First-principles data

SrBa2SeO6 (Fm-3m), arsenic dopant on an oxygen site (AsO), 1-in-24 replacement
functional: HSE06
theoretical largest spacing between adjacent energy levels near the Fermi level: 1.768 eV
theoretical energy separation between the highest filled and lowest empty states: 0.836 eV
total magnetization of the cell: 1 μ_B
maximum local spin moment: 0.363 μ_B

HgTe (P3221)
functional: B1WC
theoretical largest spacing between adjacent energy levels near the Fermi level: 1.436 eV
theoretical energy separation between the highest filled and lowest empty states: 1.436 eV
experimental value: HgTe (F-43m): band gap = 0 eV (a semimetal, at an unstated temperature)